hexagonal ordered ScTe0.5S0.5 in P6_3/mmc, -2.4% biaxial strain in the (0001) plane
functional: OFR2
V/N: 20 Å3/atom

rhombohedral chromium(III) fluoride (CrF3) in R-3c
functional: DFT-PBEsol
V/N: 12 Å3/atom

Mo2RhIr in Pmmm
functional: DFT (LDA)
V/N: 14 Å3/atom

cubic nickel zinc carbide (Ni3ZnC) in Pm-3m, +1.6% biaxial strain in the (001) plane
functional: optB88-vdW
V/N: 11 Å3/atom

CdHg5Se2Te4 in C2
functional: PET-MAD-S 1.6+D3(BJ) (machine-learned potential)
V/N: 33 Å3/atom

hexagonal BaCdOS in P6_3mc
functional: SevenNet-l3i5 (machine-learned potential)
V/N: 25 Å3/atom

cubic Laves phase ZrCr2
functional: DFT (r2SCAN)
V/N: 15 Å3/atom
lab value: volume = 15.65 Å³/atom (diffraction)

CoAs2 in P21/c, -0.5% uniaxial strain along [010]
functional: DFT-PBEsol
V/N: 15 Å3/atom
lab value: unstrained CoAs2 (P21/c): volume = 15.42 Å³/atom (diffraction)

rhombohedral Sb4Al4NAs7 in R3m
functional: DFT (r2SCAN)
V/N: 26 Å3/atom

anti-NiAs-type niobium nitride, -0.8% uniaxial strain along [0001]
functional: DFT (r2SCAN)
V/N: 11 Å3/atom
lab value: unstrained NbN (P63/mmc): volume = 10.55 Å³/atom (diffraction)

AlB3P2Sb2 in Cmm2, at 12 GPa
functional: PET-MAD-S 1.6 (machine-learned potential)
V/N: 15 Å3/atom

orthorhombic TeSe3O8 in Ama2, -3% uniaxial strain along [010]
functional: rVV10
V/N: 15 Å3/atom